Simulation summary

Q: What does HSE06 give for Ba3Mg3Pd3Zn2Cd (Cm)?
A: The density of states within about 0.4 eV of the Fermi level is 0.473 states/eV per atom and the energy of mixing from BaMgPdZn and BaMgPdCd in the R3m structure is 1.436 meV/atom.

Task: estimate the r²SCAN result for MgCd2BeTe4 (Pm).
Answer: hole mass (harmonic mean over directions) 0.365 m_e

Task: estimate the PBEsol result for NiCoGe₂Si₂ (No. 166).
Answer: elastic constant C33 238.5 GPa, elastic constant C44 53.32 GPa, Poisson's ratio (Hill average) 0.327, longitudinal speed of sound in a polycrystal 6.009 km/s, transverse speed of sound in a polycrystal 3.047 km/s and elastic Debye temperature 424.8 K

Q: What does LDA give for CoFeVSi (No. 216) (on the lattice of VFeCoGa)?
A: The net magnetic moment is 0.5 μB/atom.
In experiments on CoFeVSi (alloy, Fm-3m), the saturation moment per atom is 0.525 μB (film, 10 K, saturation magnetisation).

Task: estimate the r²SCAN result for rutile germania (No. 136) (+4.5% shear strain between [001] and [100]).
Answer: lowest optical phonon at the zone centre (negative if imaginary) 164.3 cm⁻¹

Q: What does r²SCAN give for Mg4ZnCdS6 (C2/m) (at 15 GPa) (remark: without LO-TO splitting)?
A: The highest zone-center phonon frequency is 438 cm-1.

Task: estimate the HSE06 result for CuLuGe (No. 194) (remark: without LO-TO splitting).
Answer: highest zone-center phonon frequency 244 cm-1

Task: estimate the r²SCAN result for Hf4Al3 (P6/mmm).
Answer: resistivity from phonons at 300 K (in the basal plane) 32.94 μΩ cm and electrons' mean free path at 300 K 11.58 nm

Q: What does vdW-DF3-opt1 give for ordered Zn₀.₂₅Cd₀.₇₅S₀.₅Te₀.₅ (No. 8)?
A: The formation energy is -0.5 eV/atom.

Q: What does HISS give for AlGa₅P₃Sb₃ (No. 156)?
A: The calculated smallest direct gap is 0.304 eV.

Q: What does r²SCAN give for SnAuCu (No. 139) (remark: without LO-TO splitting)?
A: The highest zone-center phonon frequency is 173 cm-1.

Task: estimate the r²SCAN result for Sn₂NiLaGe (No. 107).
Answer: resistivity from phonons at 300 K (in the basal plane) 15.38 μΩ cm, resistivity from phonons at 300 K (along c) 57.24 μΩ cm, electron-phonon coupling constant λ 0.270 and electrons' mean free path at 300 K 11.95 nm